First-principles data

Formula  Symmetry  System  observed  Method  Remark  Result
BaMoS3  P63/mmc  -0.8% isotropic strain within the (11-20) plane  -  SevenNet-l3i5 (machine-learned potential)  -  volume 22.8 Å³ per atom
KNa2AgO2  I4mm  -  -  PBEsol+D4  without LO-TO splitting  highest zone-center phonon frequency 539 cm⁻¹
Sr2ZrSnO6  P4/m  -0.5% isotropic strain within the (110) plane  -  GLLB-SC  -  computed band gap 6.13 eV
Ba2HgZnO4  P2  +4.5% isotropic strain within the (100) plane  -  DFT-PBE  -  computed smallest direct gap 1.508 eV
ferroelectric orthorhombic ZrO2  -  -0.5% isotropic strain within the (001) plane  -  CHGNet 0.3.0 (machine-learned potential)  -  energy relative to the unstrained cell 0.532 meV/atom; mean in-plane stress, positive in tension -1.470 GPa
CaCu5-type GdCu5  -  +1% isotropic strain within the (0001) plane  unstrained GdCu5 (P6/mmm): volume = 14.93 Å³/atom (diffraction)  MACE-MPA-0 (machine-learned potential)  -  volume 15.6 Å³ per atom
MgZnSSe  P3m1  +3% biaxial strain in the (0001) plane  -  DFT-PBE  -  lowest optical phonon at the zone centre (negative if imaginary) 59.17 cm⁻¹
LuTaO4  P-4m2  under an applied pressure of 1.5 GPa  LuTaO4 (phase not stated) at ambient pressure: density = 9.75 g/cm³  DFT-PBEsol  -  lattice constant a 3.521 Å; lattice constant c 5.207 Å; density 10.80 g/cm³; mean distance to the nearest neighbour 2.066 Å; shortest distance from O to its first shell of neighbours 2.011 Å; longest distance from O to its first shell of neighbours 2.530 Å
InAl5Sb6  P31m  +2.4% isotropic strain within the (10-10) plane  -  DFT-PBE  -  mean electron effective mass 0.05 electron masses
MnZnTe2  Cm  +0.75% isotropic strain within the (010) plane  -  DFT-PBE  -  largest spin moment on one atom 4.043 μB; energy relative to the unstrained cell 0.598 meV/atom; mean in-plane stress, positive in tension 0.534 GPa
ordered Sc0.5In0.5N  P-3m1  -  -  DFT-PBEsol  -  formation energy -0.96 eV per atom
HfVO4  Pmn21  -  -  PET-OMat-S (machine-learned potential)  -  shear modulus (Hill average) 47.73 GPa; Young's modulus (Hill average) 129.5 GPa; energy relative to the P21/c structure 3.86 meV/atom; Poisson's ratio (Hill average) 0.356; longitudinal speed of sound in a polycrystal 5.839 km/s; transverse speed of sound in a polycrystal 2.759 km/s